monoclinic RaTeF (No. 12); r2SCAN+rVV10; volume 29.5 Å³/atom
orthorhombic BiScO<sub>3</sub> (No. 54); r2SCAN; volume 15.1 Å³/atom [experimental value: BiScO3 (C2): volume 13.73 Å³/atom (diffraction)]
hexagonal MnPtGa; r2SCAN; volume 15.1 Å³/atom [experimental value: volume 15.08 Å³/atom (diffraction)]
triclinic ZrBr<sub>2</sub> (No. 2); r2SCAN+rVV10; volume 27.6 Å³/atom
tetragonal Cr<sub>3</sub>O<sub>4</sub> (No. 141); r2SCAN+U; volume 10.4 Å³/atom
cubic HfCoPtIn (No. 216); r2SCAN; volume 16.8 Å³/atom
Cs3KTe2 (P-4m2); r2SCAN+rVV10; volume 55.0 Å³/atom
orthorhombic LaMg<sub>6</sub>Ag<sub>6</sub> (No. 71); r2SCAN; volume 20.4 Å³/atom
cubic TaZn<sub>7</sub> (No. 225); r2SCAN; volume 14.8 Å³/atom
monoclinic Na<sub>3</sub>Ag<sub>4</sub>F<sub>8</sub> (No. 12); r2SCAN; volume 14.3 Å³/atom
rhombohedral Hf<sub>3</sub>Ti<sub>4</sub>TaN<sub>8</sub> (No. 166); r2SCAN; volume 10.5 Å³/atom
ZrNiAl5 (P4/mmm); r2SCAN; volume 16.1 Å³/atom
cubic Sr<sub>11</sub>In<sub>3</sub>Ga<sub>4</sub> (No. 225); r2SCAN; volume 36.4 Å³/atom
monoclinic Rb<sub>2</sub>CdPH (No. 11); r2SCAN+rVV10; volume 28.6 Å³/atom
orthorhombic Y<sub>3</sub>Pd<sub>2</sub>Sn<sub>3</sub> (No. 63); r2SCAN; volume 23.6 Å³/atom
monoclinic Cs<sub>2</sub>Bi<sub>2</sub>NpS<sub>6</sub> (No. 12); r2SCAN+rVV10; volume 31.9 Å³/atom
monoclinic K<sub>6</sub>O<sub>3</sub>F (No. 11); r2SCAN; volume 21.7 Å³/atom
monoclinic La<sub>2</sub>Ru<sub>2</sub>Cu (No. 15); r2SCAN; volume 21.2 Å³/atom
monoclinic Pd<sub>4</sub>Cu<sub>3</sub>Ge<sub>2</sub> (No. 12); r2SCAN; volume 13.7 Å³/atom
triclinic MgMo<sub>3</sub>S<sub>4</sub> (No. 2); r2SCAN; volume 17.7 Å³/atom
tetragonal La<sub>2</sub>NiRh<sub>3</sub>Sn<sub>4</sub> (No. 115); r2SCAN; volume 21.6 Å³/atom
orthorhombic BaLaCuSeS<sub>2</sub> (No. 63); r2SCAN+rVV10; volume 26.2 Å³/atom
Mg30CrSnO32 (P4/mmm); r2SCAN+U; volume 9.6 Å³/atom
orthorhombic BaCaGa<sub>3</sub> (No. 63); r2SCAN; volume 28.1 Å³/atom
CsYSiO4 (P21/m); r2SCAN; volume 17.2 Å³/atom
orthorhombic Pt<sub>3</sub>Cd (No. 65); r2SCAN; volume 16.0 Å³/atom
orthorhombic Ca<sub>2</sub>Co<sub>2</sub>Rh<sub>3</sub>B<sub>4</sub> (No. 69); r2SCAN; volume 12.6 Å³/atom
cubic SmMn<sub>7</sub>O<sub>12</sub> (No. 204); r2SCAN+U; volume 10.3 Å³/atom
cubic Ra<sub>2</sub>YbRuO<sub>6</sub> (No. 225); r2SCAN; volume 14.7 Å³/atom
tetragonal Mn<sub>2</sub>FeAl<sub>3</sub> (No. 123); r2SCAN; volume 13.3 Å³/atom
triclinic CuU<sub>2</sub>Si<sub>2</sub>O<sub>10</sub>(OH)<sub>2</sub>·6H<sub>2</sub>O (No. 2); r2SCAN+U; volume 10.4 Å³/atom
monoclinic Gd<sub>5</sub>Tc<sub>2</sub>O<sub>12</sub> (No. 12); r2SCAN; volume 13.5 Å³/atom